Simulation summary

At the rigid-ion Morse (force field) level, Ba1 O3 Sr2 (P-3m1, trigonal) (-3% [0001] uniaxial strain) shows a volume of 18.0 Å³ per atom.

At the LDA level, Au2HgSn (P-6m2) shows a volume of 21.7 Å³ per atom.

At the MACE-MPA-0 (machine-learned potential) level, Nb1 Se2 (I4_1/amd, tetragonal) shows a volume of 22.2 Å³ per atom. Measurements on Nb1 Se2 (P-6m2) find a volume of 22.24 Å³/atom (diffraction).

According to PET-OMat-S (machine-learned potential), C5 Ti8 (R-3m, rhombohedral) ((0001) biaxial strain, ε = -2.4%) has a volume of 12.0 Å³ per atom.

At the PBE level, alpha-Ga2O3 shows a volume of 10.1 Å³ per atom. In experiments on Ga2O3 (C2/m), the volume is 10.44 Å³/atom (273 K, diffraction).

According to PBE, zinc-blende CdS (F-43m, cubic) has a volume of 26.2 Å³ per atom. As measured, it has a volume of 24.81 Å³/atom (diffraction).

According to PBE, Sc2InYN4 (P2/m) has a volume of 12.7 Å³ per atom.

At the r2SCAN level, O6 Se2 Ti1 Zr3 (Pm, monoclinic) shows a volume of 15.2 Å³ per atom.

According to PBEsol, Mn6IrNiN2 (P4/mmm) has a volume of 10.1 Å³ per atom.

According to PET-OMat-S (machine-learned potential), orthorhombic perovskite SrRuO3 has a volume of 12.4 Å³ per atom. In experiments on SrRuO3 (Pnma), the volume is 12.08 Å³/atom (diffraction).

At the PBE level, Hf1 Nb1 O6 Sr2 (P4/mmm, tetragonal) shows a volume of 13.8 Å³ per atom.

At the PBE level, Al1 Co1 Ta1 (Cmmm, orthorhombic) (4.5 GPa) shows a volume of 14.0 Å³ per atom.

At the rigid-ion Morse (force field) level, Ba2ZrTiO6 (Fm-3m) shows a volume of 13.7 Å³ per atom.

According to PBEsol, Mo1 Zn7 (Fm-3m, cubic) has a volume of 14.0 Å³ per atom.

At the PET-OMat-S (machine-learned potential) level, Cr3 Si4 Ta1 (R3, rhombohedral) shows a volume of 13.2 Å³ per atom.

At the PET-MAD-S 1.6 (machine-learned potential) level, LuNbO4 (P-4m2) (at 20 GPa) shows a volume of 10.1 Å³ per atom.